First-principles data

Calculations on a neutral argon interstitial defect (Ar(i)) in Sr2Rh4AgSn3 (space group P-4m2) (30-site supercell) with PBEsol yield a density of states within about 0.4 eV of the Fermi level of 0.471 states/eV per atom.
Calculations on the (10-10) facet of Li4SrBi2 (space group R-3m) (6.9 Å thin film) with r2SCAN yield a calculated band gap of 0.00 eV.
With HSE12s, we obtain for the (11-20) facet of AgInSn (space group R3m) (8.4 Å thin film) (remark: doubtful: it includes the strain energy of another functional's geometry) a surface energy of 0.29 J/m².
With HSE06, we obtain for Cs2CaCdI6 (space group P-3m1) a calculated band gap of 3.40 eV.
Calculations on Hf3Ir2CuAl3 (space group P-62m) with v2-sregTM (remark: doubtful) yield a density of states within about 0.2 eV of the Fermi level of 0.357 states/eV per atom.
With HSE06, we obtain for MnFe2Co3Ni6 (space group P2/m) a largest spin moment on one atom of 3.700 μB.
With HSE06, we obtain for mercury substituting for copper (Hg(Cu)) in NaCuZrS3 (space group Cmcm) (1/6 substitution) a calculated widest gap near the Fermi level of 1.452 eV and a calculated gap between filled and empty levels of 0.000 eV. In the lab, undoped NaCuZrS3 (Cmcm) shows a band gap of 1.4 eV (powder, diffuse reflectance).
With HSE06, we obtain for chlorine substituting for selenium (Cl(Se)) (next to 4 Zn) in CdZn2Se2Te (space group Cm) (1/12 substitution) (remark: doubtful: it includes the strain energy of another functional's geometry) a substitution energy of 1.49 eV.
With r2SCAN, we obtain for a two-dimensional crystal of PbFAt an electron affinity of 4.11 eV.
With r2SCAN, we obtain for the (1 1 0) facet of ScSbSe (space group P4/nmm) (5.4 Å thin film) (remark: doubtful) a density of states within about 0.2 eV of the Fermi level of 0.581 states/eV per atom.
Calculations on neutral interstitial tin (Sn(i)) in cubic antiperovskite Ba3SnN (40-site supercell) with r2SCAN yield a density of states within about 0.4 eV of the Fermi level of 0.805 states/eV per atom.
With r2SCAN+D3(BJ), we obtain for niobium substituting for selenium (Nb(Se)) (site 1 of 2) in 3R-indium monoselenide (1/14 substitution) a net spin moment of the cell of 1 μB and a largest spin moment on one atom of 1.055 μB.
With HISS, we obtain for the (1 0 1) facet of Ga2SnBi2 (space group I4/mmm) (3.7 Å thin film) (remark: doubtful: it includes the strain energy of another functional's geometry) a surface energy of 0.46 J/m².
With r2SCAN+rVV10, we obtain for neutral interstitial oxygen (O(i)) in manganese tungstate (MnWO4) (space group Cmcm) (relative to the pure elements, supercell of 36 atoms) (remark: not the ground state; doubtful: it includes the strain energy of another functional's geometry) a defect formation energy of -0.63 eV.
With r2SCAN, we obtain for the (1 0 0) facet of Ag2TeI4 (space group I4/m) (12.0 Å thin film) an ionization potential of 6.28 eV.
With r2SCAN, we obtain for a neutral rhodium monovacancy (V(Rh)) (4-fold site) in Rh5GaS8 (space group I-4m2) (28-site supercell) a mean outward shift of the defect site's first shell of neighbours of 0.065 Å and a largest shift of a host atom of 0.066 Å.
With MACE-MPA-0 (machine-learned potential), we obtain for gallium substituting for aluminum (Ga(Al)) in Pt4Pd3Al (space group C2/m) (1/4 substitution) a substitution energy of 0.94 eV.
Calculations on the (1 0 0) facet of ZrMo2B4 (space group Immm) (7.8 Å thin film) with PBEsol yield a surface energy of 3.40 J/m².
Calculations on a neutral Sn-on-Hf antisite (next to 3 S and 3 Se) in Hf2SnS4Se2 (space group P3m1) (36-atom cell) with DSH+SOC yield a calculated widest gap near the Fermi level of 0.516 eV and a calculated gap between filled and empty levels of 0.516 eV.
With MACE-MPA-0 (machine-learned potential), we obtain for IrAgGe2 (space group Pmn21) (remark: without LO-TO splitting) a top optical phonon of 216 cm⁻¹.
With HSE06, we obtain for the (0 1 0) facet of copper molybdate-III (4.8 Å thin film) (remark: not the ground state) an ionization potential of 8.42 eV.
With LDA, we obtain for Lu substituting for La in CsLaSTe (space group R3m) (1 in 13) (remark: doubtful: it includes the strain energy of another functional's geometry) a substitution energy of 0.57 eV.
Calculations on the (11-20) facet of Sc2GeTe (space group R3m) (4.0 Å thin film) with HSE06 (remark: doubtful: it includes the strain energy of another functional's geometry) yield a surface energy of 0.99 J/m².
With HSE06, we obtain for the (1 1 0) facet of half-Heusler VRuSb (8.4 Å thin film) a calculated band gap of 0.63 eV.